First-principles data

| Compound | Symmetry | System | Theory | Volume per atom [Å³/atom] | measured |
|---|---|---|---|---|---|
| rhombohedral KNa$_{2}$Au$_{3}$SbP | R3m, No. 160 | ε$_{biax}$ = -1.6% in the (0001) plane | PET-OMat-S (machine-learned potential) | 25.3 | - |
| rhombohedral MgCdHg$_{3}$S$_{5}$ | R3m, No. 160 | - | SevenNet-l3i5+D3(BJ) (machine-learned potential) | 25.1 | - |
| tetragonal Zr$_{4}$CdGa | I422, No. 97 | - | DFT-PBEsol | 20.7 | - |
| rhombohedral RuCuAl$_{4}$ | R$\bar{3}$m, No. 166 | - | DFT (r2SCAN) | 16.3 | - |
| YScIrNi | F-43m | - | SevenNet-l3i5 (machine-learned potential) | 18.2 | - |
| rhombohedral SrBi$_{2}$SnO$_{6}$ | R3, No. 146 | under 4 GPa pressure | mBEEF | 15.2 | - |
| trigonal Li$_{2}$BaCaBi$_{2}$ | P$\bar{3}$m1, No. 164 | - | DFT-PBEsol | 28.4 | - |
| cubic lead monoselenide | F$\bar{4}$3m, No. 216 | - | GAM | 43.1 | PbSe (Fm-3m): volume 28.67 Å³/atom (298 K, diffraction) |
| CsCl-type potassium hydride | - | - | r2SCAN+D4 | 18.8 | KH (Fm-3m): volume 23.15 Å³/atom (diffraction) |
| tetragonal Hg$_{3}$ZnSe$_{4}$ | I$\bar{4}$2m, No. 121 | - | HISS | 27.1 | - |
| rhombohedral Pb$_{3}$Hg$_{2}$SeTe$_{4}$ | R$\bar{3}$m, No. 166 | - | DFT-PBEsol | 29.7 | - |
| tetragonal SrPbS$_{2}$ | P4/mmm, No. 123 | - | PET-OMat-S (machine-learned potential) | 27.5 | - |
| monoclinic ScB$_{3}$N$_{4}$ | Pm, No. 6 | - | DFT-PBEsol | 8.1 | - |
| rhombohedral Hg$_{8}$S$_{6}$SeTe | R3m, No. 160 | - | PET-OMat-S (machine-learned potential) | 28.6 | - |
| tetragonal Co$_{2}$AgAl$_{3}$ | P4/mmm, No. 123 | - | PET-OMat-S (machine-learned potential) | 13.3 | - |
| trigonal Ge$_{3}$Ga$_{3}$Sb$_{3}$SeS$_{2}$ | P31m, No. 157 | -2% uniaxial strain parallel to [11$\bar{2}$0] | rVV10 | 27.0 | - |
| Zr2TiNi | P4mm | - | DFT-PBEsol | 17.5 | - |
| monoclinic AlGa$_{5}$Te$_{6}$ | Cm, No. 8 | - | DFT (LDA) | 29.2 | - |
| rhombohedral Al$_{3}$Ga$_{2}$As$_{5}$ | R3m, No. 160 | - | GFN1-xTB (tight binding) | 22.6 | - |
| tetragonal ScZrCu$_{2}$ | P4mm, No. 99 | - | MACE-MPA-0 (machine-learned potential) | 17.4 | - |
| rhombohedral Ta$_{2}$GaC | R3m, No. 160 | - | OFR2 | 14.0 | - |
| monoclinic Be$_{4}$SiC$_{3}$N$_{8}$ | C2, No. 5 | - | DFT-PBEsol | 9.8 | - |
| Hg2CuTi-type Ti$_{2}$CoAl | - | - | DFT (LDA) | 13.4 | - |
| monoclinic Sr$_{2}$Lu$_{2}$Cu$_{2}$Se$_{3}$S$_{3}$ | Cm, No. 8 | - | r2SCAN+SOC | 22.4 | - |
| orthorhombic Rh$_{5}$Sn$_{3}$ | Cmmm, No. 65 | - | N12 | 15.9 | - |
| Pd2PtSn | P4/mmm | - | rVV10 | 17.0 | - |
| rhombohedral ZnHfF$_{6}$ | R$\bar{3}$, No. 148 | - | DFT-PBEsol | 15.9 | - |
| tetragonal In$_{2}$BPSb$_{2}$ | I$\bar{4}$m2, No. 119 | - | PET-OMAD-S (machine-learned potential) | 25.4 | - |
| monoclinic CuGaBr$_{4}$ | C2, No. 5 | - | PBEsol+D3(BJ) | 26.2 | - |
| hexagonal Hf$_{3}$TiC$_{2}$N$_{2}$ | P$\bar{6}$m2, No. 187 | - | SG4 | 11.3 | - |
| monoclinic W$_{2}$Mo$_{2}$Te$_{5}$Se$_{3}$ | Pm, No. 6 | - | r2SCAN+rVV10 | 24.0 | - |
| InAl2AsSb2 | P3m1 | - | PBE0 | 28.9 | - |